{"compound": "AlTcI3Cl4", "space_group": "P63mc", "method": "r2SCAN+rVV10", "volume [Å³ per atom]": 29}
{"compound": "GdTa4C5", "space_group": "I4/m, tetragonal", "method": "r2SCAN", "volume [Å³ per atom]": 12}
{"compound": "AgScP2Se6", "space_group": "P-31c, trigonal", "method": "r2SCAN+D4", "volume [Å³ per atom]": 24}
{"compound": "BiTeI", "space_group": "P3m1, trigonal", "method": "r2SCAN+D4", "volume [Å³ per atom]": 39}
{"compound": "Na2SrP4O12", "space_group": "I-4, tetragonal", "method": "r2SCAN", "volume [Å³ per atom]": 13, "lab value": "Na2SrP4O12 (P4/nbm): volume 12.74 Å³/atom (diffraction)"}
{"compound": "Mn3Cu3As2P", "space_group": "P-62m, hexagonal", "method": "r2SCAN", "volume [Å³ per atom]": 15}
{"compound": "Na3BS3", "space_group": "P321, trigonal", "method": "PBE", "volume [Å³ per atom]": 22, "lab value": "Na3BS3 (C2/c): volume 20.90 Å³/atom (diffraction)"}
{"compound": "Ni3InC", "space_group": "Pm-3m, cubic", "method": "r2SCAN", "volume [Å³ per atom]": 11}